Calculated properties

We ran PBEsol+DMFT on WNbS4 (space group P-6m2) and found that its largest lasting moment of a d shell in the paramagnet is 0.218 μB, its largest instantaneous moment of a d shell is 1.689 μB and its mass enhancement of the quasiparticles is 1.137. When SrAl2 (space group P4/nmm) is calculated with DFT-PBEsol, the resistivity from phonons at 300 K (in the basal plane) is 35.09 μΩ cm, the resistivity from phonons at 300 K (along c) is 183.6 μΩ cm, the electron-phonon coupling constant λ is 0.383 and the electrons' mean free path at 300 K is 9.369 nm. When KTlAgTaSe4 (space group I222) is calculated with r2SCAN+D3(BJ)-ATM, the volume is 27.2 Å³ per atom. When SnGe4C (space group I-4m2) (+0.75% biaxial strain in the (001) plane) is calculated with PET-OMAD-S (machine-learned potential), the energy relative to the unstrained cell is 0.791 meV/atom and the mean in-plane stress, positive in tension is 0.832 GPa. When MnFe2Pt3 (space group P4/mmm) is calculated with vdW-DF-C09 (remark: not the ground state; doubtful: it includes the strain energy of another functional's geometry), the formation energy is -0.11 eV per atom. When NbAuAl (space group P-6m2) is calculated with DFT (r2SCAN) (remark: without LO-TO splitting), the highest zone-center phonon is 341 cm⁻¹. When Hg2Cd3S2Te3 (space group Imm2) (lattice fixed to that of Hg2Zn3S2Te3) is calculated with PET-MAD-S 1.6 (machine-learned potential), the lowest optical phonon at the zone centre (negative if imaginary) is -26.52 cm⁻¹. Measurements on ZrRh3 (Pm-3m) find a volume of 15.14 Å³/atom (diffraction). We ran PET-OMAD-S (machine-learned potential) on L12 ZrRh3 (space group Pm-3m) and found that its volume is 14.8 Å³ per atom. When rock-salt hafnium nitride (+0.8% [111] uniaxial strain) is calculated with CHGNet 0.3.0 (machine-learned potential), the energy relative to the unstrained cell is 0.240 meV/atom and the uniaxial stress, positive in tension is 0.925 GPa. We ran DFT-PBEsol on CTi2 (space group P-3m1) and found that its phonon-limited resistivity at 300 K is 21.6 μΩ cm. When SnBeSe2 (space group P63mc) is calculated with rVV10, the formation energy is -0.46 eV per atom. We ran rSCAN on Sr2CaBN3 (space group P4/mmm) and found that its formation energy is -1.13 eV per atom.